First-principles data

DFT (LDA) predicts that Ti2Mn2Co2GaAl (space group P-4m2) has an average volume per atom of 11.7 Å³ per atom. BEEF-vdW gives LaCdIn5 (space group P4/mmm) an average volume per atom of 28.9 Å³ per atom. DFT-PBEsol predicts that scandia (Sc<sub>2</sub>O<sub>3</sub>) (space group Pbca, No. 61) has an average volume per atom of 11.3 Å³ per atom. Measurements on Sc2O3 (Ia-3) find a volume of 11.80 Å³/atom (diffraction). PET-OMAD-S (machine-learned potential) gives AuSbAs (space group P2<sub>1</sub>3, No. 198) an average volume per atom of 22.3 Å³ per atom. PET-OMat-S (machine-learned potential) gives CoFe<sub>4</sub>Ni<sub>3</sub> intermetallic (space group C2, No. 5) an average volume per atom of 11.2 Å³ per atom. vdW-DF predicts that cubic Laves phase lanthanum dialuminide has an average volume per atom of 23.7 Å³ per atom. DFT-r2SCAN gives Ca3SiO (space group Pnma) (at 3 GPa) an average volume per atom of 20.0 Å³ per atom. Experiment gives Ca3SiO (Pnma) at ambient pressure a volume of 20.98 Å³/atom (diffraction). DFT-r2SCAN gives SrLa2Cu3Ag3 (space group P-62m) (+1.6% uniaxial strain along [11-20]) an average volume per atom of 23.3 Å³ per atom. DFT-PBEsol gives Ta<sub>4</sub>RuCo<sub>7</sub> intermetallic (space group P2/m, No. 10) (under biaxial strain of +1.2% in the (001) plane) an average volume per atom of 12.7 Å³ per atom. mBEEF gives plutonium monoselenide (PuSe) (space group Pm-3m, No. 221) an average volume per atom of 22.6 Å³ per atom. When PuSe (Fm-3m) is measured, the volume is 24.05 Å³/atom (diffraction). rVV10 predicts that tin disulfide (SnS<sub>2</sub>) (space group R-3m, No. 166) has an average volume per atom of 26.3 Å³ per atom. SevenNet-0 (machine-learned potential) predicts that Mg<sub>3</sub>SnSi<sub>2</sub>O<sub>8</sub> (space group C2/m, No. 12) (under biaxial strain of -2% in the (100) plane) has an average volume per atom of 12.4 Å³ per atom.